Calculated properties

Q: What does TASK give for CuAu-ordered GaAlN2 [P-4m2]?
A: The calculated energy band gap is 4.12 eV.

Q: What does BEEF-vdW give for 2H-WS2 (shear strain of +1.12% between the [11-20] and [0001] directions) (remark: without LO-TO splitting)?
A: The highest Γ-point phonon frequency is 426 1/cm.
When unstrained WS2 (P63/mmc) is measured, the highest zone-centre phonon is 438.3 cm⁻¹ (powder, 300 K, infrared reflectance).

Task: estimate the HSE06 hybrid DFT result for BaPb3O4 [I4mm].
Answer: ΔH_f -1.41 eV/atom

Task: estimate the r2SCAN meta-GGA result for BaAg2SnS4 [I222].
Answer: frequency of the lowest Γ-point optical mode (negative values denote imaginary frequencies) 46.35 1/cm